Computed values

Crystal & Space group & System & Method & Remark & Result & lab value \\
\hline
W$_{3}$NbS$_{7}$Se & P3m1 & (0001) biaxial strain, ε = +0.75% & optB88-vdW & - & DOS within ~0.4 eV of E$_{F}$ 0.209 states/eV per atom & - \\
Co$_{6}$FeW & I4/mmm & with the lattice vectors of WFeIr$_{6}$ & hybrid DFT (HSE06) & doubtful: the cell isn't fully relaxed & DOS within ~0.4 eV of E$_{F}$ 0.419 states/eV per atom; spin polarisation in the vicinity of the Fermi level -16.02 %; largest atomic spin magnetic moment 3.607 μB & - \\
Cr3Se4 & R-3 & - & DFT (r2SCAN) & doubtful: the average over energy may be far from the value at the Fermi level itself, and can even change the other way & DOS within ~0.4 eV of E$_{F}$ 0.697 states/eV per atom & - \\
VWS3Se & P3m1 & - & HSE06+D3(BJ) & - & DOS within ~0.4 eV of E$_{F}$ 0.085 states/eV per atom; spin polarisation in the vicinity of the Fermi level -15.26 %; largest atomic spin magnetic moment 1.070 μB & - \\
D88 Mn$_{5}$Ge$_{3}$ & - & (0001) biaxial strain, ε = +1.2% & DFT (PBEsol) & - & DOS within ~0.4 eV of E$_{F}$ 0.797 states/eV per atom; spin polarisation in the vicinity of the Fermi level -5.05 %; largest atomic spin magnetic moment 2.892 μB; strain energy per atom 4.080 meV atom⁻¹; mean biaxial stress (tension positive) 4.424 GPa & unstrained Mn5Ge3 (hexagonal Mn5Si3-type (D8_8), P63/mcm): ordered moment = 2.35 μB (powder, for Mn, 50 K, vibrating sample magnetometry) \\
RhPtCa$_{2}$Si$_{2}$ & P2$_{1}$/m & (001) biaxial strain, ε = +1.5% & AM05 & - & DOS within ~0.4 eV of E$_{F}$ 0.572 states/eV per atom & - \\
InTa$_{2}$Se$_{2}$S$_{2}$ & Cc & Cc site ordering, fraction of unlike pairs = 71% & DFT (LDA) & - & DOS within ~0.4 eV of E$_{F}$ 0.416 states/eV per atom & - \\
Nb$_{5}$Ta$_{3}$N$_{8}$ & P3m1 & - & DFT (r2SCAN) & - & DOS within ~0.4 eV of E$_{F}$ 0.097 states/eV per atom & - \\
HfZr3STe7 & P3m1 & +1.6% biaxial strain in the (0001) plane & r²SCAN+D3(BJ) & - & DOS within ~0.4 eV of E$_{F}$ 0.228 states/eV per atom; strain energy per atom 4.555 meV atom⁻¹; mean biaxial stress (tension positive) 1.517 GPa & - \\
Al$_{3}$B$_{3}$Sb$_{4}$As$_{2}$ & P3m1 & (0001) biaxial strain, ε = -2.4% & r²SCAN+SOC & - & DOS within ~0.4 eV of E$_{F}$ 0.135 states/eV per atom; strain energy per atom 13.12 meV atom⁻¹; mean biaxial stress (tension positive) -3.669 GPa & - \\
MgHf2Ni4Al & P312 & - & GAM & - & DOS within ~0.4 eV of E$_{F}$ 0.672 states/eV per atom & - \\
Nb$_{5}$B$_{6}$ & Cmmm & +1% biaxial strain in (001), no Poisson relaxation & DFT (PBEsol) & - & DOS within ~0.4 eV of E$_{F}$ 0.289 states/eV per atom; strain energy per atom 4.362 meV atom⁻¹; mean biaxial stress (tension positive) 6.655 GPa & - \\